Compound & Symmetry & Case & Functional & Volume per atom [Å3/atom] & experiment \\
\hline
Pb4HgSeTe4 & I4/mmm & - & r2SCAN meta-GGA & 33.3 & - \\
C₂₀H₁₄N₂S₆ & No. 14 & at 3 GPa & PET-MAD-S 1.6+D3(BJ) (machine-learned potential) & 10.0 & C20H14N2S6 (P21/c) at ambient pressure: volume 12.11 Å³/atom (271 K, diffraction) \\
GdAgO₂ & No. 166 & - & SevenNet-l3i5 (machine-learned potential) & 17.7 & - \\
Ti₆PtIn & No. 200 & at 1.5 GPa & PET-OMat-S (machine-learned potential) & 16.8 & - \\